Computed values

compound, symmetry, case, theory, remark, maximum zone-center phonon frequency (no LO-TO splitting) [cm⁻¹], experimental value
ordered CuIn0.5Al0.5Te0.5Se1.5, #1, -, HSE06, without LO-TO splitting, 344, -
AgInSe, #63, on the lattice of KInSe, r²SCAN, without LO-TO splitting, 180, -
Zn2HgO3, R-3m, -, SevenNet-0 (machine-learned potential), without LO-TO splitting, 632, -
PtPb2, Fm-3m, on the lattice of PtIn2, r²SCAN, without LO-TO splitting, 146, -
ordered In0.2Ga0.6Al0.2N, #160, -1.6% biaxial strain in the (0001) plane, PET-OMat-S (machine-learned potential), without LO-TO splitting, 761, -
InGa2Te2Se, #8, "+3% biaxial strain in the (001) plane, other dimensions held", rVV10, without LO-TO splitting, 248, -
ordered BaHf0.5Ti0.5RhAs2, #21, -, PET-OMAD-S (machine-learned potential), without LO-TO splitting, 293, -
alpha-Ga2O3, #167, -, r²SCAN, without LO-TO splitting, 699, "Ga2O3 (corundum, R-3c): highest zone-centre phonon = 686.7 cm⁻¹ (film, Raman scattering)"
Zr3PdZn2, #123, -, r²SCAN, without LO-TO splitting, 190, -
ordered In0.5Al0.5Sb, #160, -, GGA-PBEsol, without LO-TO splitting, 313, -
BaZnSi, P63/mmc, -, GGA-PBEsol, without LO-TO splitting, 259, -
ordered AlAs0.25Sb0.75, #121, -, PET-OMAD-S (machine-learned potential), without LO-TO splitting, 343, -
TlSrFCl2, #11, -, rVV10, without LO-TO splitting, 334, -
ordered BaZn2CdAl0.5Ga0.5, #38, -, PET-MAD-S 1.6 (machine-learned potential), without LO-TO splitting, 229, -
NaScCdF6, P3, -, HSE06, without LO-TO splitting, 459, -
B19 MoRh, -, -, GGA-PBEsol, without LO-TO splitting, 224, -
Sr4Pt, P2/m, on the lattice of Ba4Pt, GGA-PBEsol, without LO-TO splitting, 119, -
CaIr2SiPb, I4mm, on the lattice of CaIr2SiGe, r²SCAN, without LO-TO splitting, 478, -
HfNiP, #187, +2.4% biaxial strain in the (0001) plane, PET-OMAD-S (machine-learned potential), without LO-TO splitting, 397, -
As2Se5, #43, -, PET-OMat-S+D3(BJ) (machine-learned potential), without LO-TO splitting, 286, -
TiAuZn2, P4/mmm, -, HSE06, without LO-TO splitting, 266, -
ordered Cd0.25Hg0.375Zn0.375S, #156, -, GGA-PBEsol, without LO-TO splitting, 332, -
BaHSBr, #186, -, r²SCAN+D3(BJ)-ATM, without LO-TO splitting, 2713, -
CNH6F, #160, -, PBEsol+D3(BJ), without LO-TO splitting, 3014, -